Simulation summary

[r2SCAN+rVV10] CsLa2CuTeSe3 (Cmcm): V/N = 31.5 Å³/atom
[r2SCAN+D4] NbBi4O7Cl3 (Cm): V/N = 16.9 Å³/atom
[r2SCAN+rVV10] VSe5 (Cmcm): V/N = 23.9 Å³/atom
[r2SCANh] Ir3RuNa4Ge4 (P-42m): V/N = 19.6 Å³/atom
[optB86b-vdW] CuTe (P-3m1), spin-restricted: V/N = 24.5 Å³/atom; vs expt.: CuTe (Pmmn): volume = 21.37 Å³/atom (diffraction)
[r2SCAN meta-GGA] Rb2K2Bi2Si2O13C2 (C2): V/N = 15.2 Å³/atom
[r2SCAN meta-GGA] MoSi2-type ReSi2: V/N = 13.1 Å³/atom; vs expt.: volume = 12.58 Å³/atom (diffraction)
[r2SCAN meta-GGA] GeSi7 (P63mc): V/N = 20.4 Å³/atom
[r2SCAN meta-GGA] Mo2OsSr2TlO12 (C2/c): V/N = 15.5 Å³/atom
[r2SCAN meta-GGA] Dy7As3Se6 (P-31m): V/N = 27.1 Å³/atom
[r2SCAN+U+rVV10] VO4BFH (P212121): V/N = 10.2 Å³/atom
[r2SCAN+rVV10] rock-salt CaO (Fm-3m): V/N = 13.6 Å³/atom; vs expt.: volume = 13.92 Å³/atom (298 K, diffraction)